Simulation summary

| Compound | Space group | System | Method | Result | observed |
|---|---|---|---|---|---|
| NbTaO<sub>5</sub> | P2/m, monoclinic | +0.5% (100) biaxial strain | PBEsol | atomic volume 12.3 Å3/atom | - |
| NbScSr<sub>2</sub>O<sub>6</sub> | Pmm2, orthorhombic | - | PBEsol | formation energy from the elements -3.19 eV per atom | - |
| NiPtCo<sub>2</sub> | Pmmm, orthorhombic | - | PBEsol | N(E) within ~0.2 eV of E<sub>F</sub> 1.114 states/eV per atom; mean carrier speed at the Fermi energy 2.899 10⁵ m/s; near-E<sub>F</sub> spin polarization -70.15 %; highest spin magnetic moment among all atomic sites 1.722 μ_B; Drude plasma energy ħω_p averaged over directions 6.130 eV; orientationally averaged ρλ figure of merit 6.462 10⁻¹⁶ Ω m² | - |
| Y2ScInN4 | P2/m | -0.8% biaxial strain in the (001) plane | PBE | electron effective mass m* 0.27 mₑ | - |
| Zn<sub>3</sub>MgO<sub>4</sub> | Pm, monoclinic | Pm-ordered, unlike-pair fraction 42% | LDA | calculated E<sub>gap</sub> 1.34 eV | Zn3MgO4 (alloy, P63mc): band gap = 3.83 eV (film, optical absorption) |
| Mo<sub>3</sub>WSe<sub>8</sub> | P-6m2, hexagonal | +1.5% equibiaxial strain in (0001), other strain components zero | r²SCAN | calculated minimum direct band gap 1.256 eV | - |
| Fe<sub>3</sub>Mn<sub>3</sub>HfSiGe<sub>5</sub> | P2, monoclinic | +1.6% equibiaxial strain in (100), other strain components zero | r²SCAN | magnetization M 1.03 μB per atom | - |
| RbScO2 | P63/mmc | -4.5% biaxial strain in the (0001) plane, other dimensions held | PBE | direction-averaged hole mass m<sub>h</sub> (harmonic mean) 1.237 mₑ; E<sub>strain</sub> 57.21 meV/atom; average in-plane normal stress (+ tensile, − compressive) -14.62 GPa | - |